Calculations on W3MoS8 (P-6m2, No. 187) with GFN1-xTB (tight binding) (remark: doubtful: it relaxed to a cell whose proportions differ from the given one's by over 8%) yield a G_VRH of 34.11 GPa, an E_VRH of 86.29 GPa, a C11 of 191.3 GPa, a C12 of 39.35 GPa and a C13 of 13.77 GPa. With PBE+D3(BJ), we obtain for Ga2PSb (P-4m2, No. 115) a G_VRH of 39.51 GPa, an E_VRH of 97.82 GPa, a C11 of 122.7 GPa, a C12 of 20.47 GPa, a C13 of 43.31 GPa and a C33 of 100.3 GPa. Calculations on PdCo3Ge2Si2 (Pm, No. 6) with SevenNet-l3i5 (machine-learned potential) (remark: doubtful: it relaxed to a cell whose proportions differ from the given one's by over 8%) yield a G_VRH of 39.74 GPa and an E_VRH of 109.2 GPa. With PET-MAD-S 1.6 (machine-learned potential), we obtain for Ag5CuSn2 (Pmm2) a G_VRH of 21.97 GPa and an E_VRH of 60.55 GPa. Calculations on InGa7Se7S (P3m1, No. 156) with PET-OMAD-S+D3(BJ) (machine-learned potential) yield a G_VRH of 21.42 GPa, an E_VRH of 54.20 GPa, a C11 of 92.34 GPa, a C12 of 29.02 GPa, a C13 of 14.38 GPa and a C33 of 58.84 GPa. Calculations on RbK5I6 (C2/m) with MACE-MPA-0+D3(BJ) (machine-learned potential) yield a G_VRH of 6.41 GPa and an E_VRH of 16.57 GPa. With PBEsol, we obtain for Ga3AlP2As2 (P-4m2, No. 115) a G_VRH of 46.20 GPa, an E_VRH of 115.5 GPa, a C11 of 148.1 GPa, a C12 of 28.72 GPa and a C13 of 55.72 GPa. With PET-MAD-S 1.6 (machine-learned potential), we obtain for rock salt niobium nitride a G_VRH of 74.43 GPa, an E_VRH of 203.2 GPa, a C11 of 560.5 GPa, a C12 of 96.44 GPa, a C44 of 26.06 GPa and a Poisson's ratio νH in the Hill approximation of 0.365. In experiments on it, the shear modulus is 165 GPa (Voigt average of elastic constants measured by neutron scattering), the Young's modulus is 400 GPa (sound velocity), the C11 is 608 GPa (295 K, neutron scattering), the C12 is 134 GPa (295 K, neutron scattering), the C44 is 117 GPa (295 K, neutron scattering) and the Poisson's ratio is 0.26 (sound velocity). With r2SCAN, we obtain for Ba2AlTaO6 (barium aluminum tantalate) (Fm-3m, No. 225) a G_VRH of 105.4 GPa, an E_VRH of 264.1 GPa, a Poisson's ratio νH in the Hill approximation of 0.253, a longitudinal wave speed cL in a polycrystal of 6.484 km/s and a transverse sound velocity vt of the polycrystalline aggregate of 3.728 km/s. With PET-OMAD-S (machine-learned potential), we obtain for Sc4AlN5 (I4/mmm) a G_VRH of 166.1 GPa, an E_VRH of 390.1 GPa, a C11 of 425.3 GPa, a C12 of 65.87 GPa, a C13 of 102.6 GPa and a C33 of 402.9 GPa. Calculations on Ge3Sn3N8 (Imm2, No. 44) with PET-MAD-S 1.6 (machine-learned potential) yield a G_VRH of 120.6 GPa, an E_VRH of 301.7 GPa, a Poisson's ratio νH in the Hill approximation of 0.250, a HV (empirical estimate) of 18.22 GPa, a longitudinal wave speed cL in a polycrystal of 7.179 km/s and a transverse sound velocity vt of the polycrystalline aggregate of 4.143 km/s. Calculations on MgZn2N2 (P-3m1, No. 164) with PBE yield a G_VRH of 55.15 GPa, an E_VRH of 144.4 GPa, a C11 of 241.2 GPa, a C12 of 96.80 GPa and a C13 of 80.42 GPa. Calculations on SnS2 (tin disulfide) (I-42d, No. 122) with PBE+D3(BJ) yield a G_VRH of 12.02 GPa, an E_VRH of 29.98 GPa, a relative energy vs. the Fd-3m polymorph of 109.0 meV/atom, a Poisson's ratio νH in the Hill approximation of 0.247 and a longitudinal wave speed cL in a polycrystal of 3.059 km/s. Calculations on Cd2SeTe (P3m1, No. 156) with LDA yield a G_VRH of 14.78 GPa, an E_VRH of 40.31 GPa, a C11 of 69.80 GPa, a C12 of 41.62 GPa, a C13 of 34.92 GPa and a C33 of 82.36 GPa. Calculations on Sn4SeTe3 (P4/mmm, No. 123) with PBEsol yield a G_VRH of 29.83 GPa, an E_VRH of 74.31 GPa, a C11 of 85.64 GPa, a C12 of 53.55 GPa, a C13 of 5.01 GPa and a C33 of 139.5 GPa. With MACE-MPA-0 (machine-learned potential), we obtain for L12-ordered Fe3Pt a G_VRH of 47.99 GPa, an E_VRH of 131.4 GPa, a C11 of 191.5 GPa, a C12 of 155.9 GPa, a C44 of 90.75 GPa and a Poisson's ratio νH in the Hill approximation of 0.369. Calculations on YSc2InN4 (I4/mmm, No. 139) with PBE yield a G_VRH of 113.4 GPa, an E_VRH of 279.7 GPa, a C11 of 307.1 GPa, a C12 of 97.41 GPa and a C13 of 115.1 GPa. With PET-OMat-S (machine-learned potential), we obtain for AlTaW2Mo4 (R-3m, No. 166) a G_VRH of 85.14 GPa, an E_VRH of 227.4 GPa, a C11 of 355.7 GPa, a C12 of 175.8 GPa, a C13 of 161.0 GPa and a C33 of 365.9 GPa. With PBEsol, we obtain for LuTaO4 (lutetium tantalate) (Cmmm, No. 65) a G_VRH of 87.74 GPa, an E_VRH of 228.9 GPa, a Poisson's ratio νH in the Hill approximation of 0.304, a longitudinal wave speed cL in a polycrystal of 5.853 km/s and a transverse sound velocity vt of the polycrystalline aggregate of 3.103 km/s. Calculations on Na2MgMn3O8 (R-3m, No. 166) with PET-OMat-S (machine-learned potential) yield a G_VRH of 47.54 GPa, an E_VRH of 124.8 GPa, a C11 of 194.3 GPa, a C12 of 70.42 GPa, a C13 of 68.30 GPa and a C33 of 196.1 GPa. With EAM (force field), we obtain for bcc gold a G_VRH of 16.31 GPa, an E_VRH of 47.39 GPa, a structural energy difference ΔE relative to the fcc phase of 20.55 meV/atom and a Poisson's ratio νH in the Hill approximation of 0.453. Measurements on Au (Fm-3m) find a shear modulus of 27 GPa. Measurements on Au (fcc (A1), Fm-3m) find a Poisson's ratio of 0.424. Measurements on Au (fcc, Fm-3m) find a Young's modulus of 79 GPa (293 K, annealed). Calculations on Na3PS2Se2 (P21) with MACE-MPA-0 (machine-learned potential) yield a G_VRH of 6.56 GPa, an E_VRH of 17.77 GPa, a maximum zone-centre phonon frequency ω_max of the modelled cell of 486.0 cm^-1 and a total energy with respect to the Fmm2-ordered phase of -5.609 meV/atom. Calculations on CaV2O6 (calcium metavanadate) (Fm-3m, No. 225) with PBE yield a G_VRH of 105.6 GPa, an E_VRH of 266.6 GPa, a C11 of 373.3 GPa, a C12 of 93.37 GPa, a C44 of 87.37 GPa and a Poisson's ratio νH in the Hill approximation of 0.262. Calculations on In4NPAs2 (Pm, No. 6) with PET-OMAD-S (machine-learned potential) yield a G_VRH of 27.81 GPa, an E_VRH of 73.22 GPa, a Poisson's ratio νH in the Hill approximation of 0.316, a HV (empirical estimate) of 4.199 GPa, a longitudinal wave speed cL in a polycrystal of 4.267 km/s and a transverse sound velocity vt of the polycrystalline aggregate of 2.211 km/s.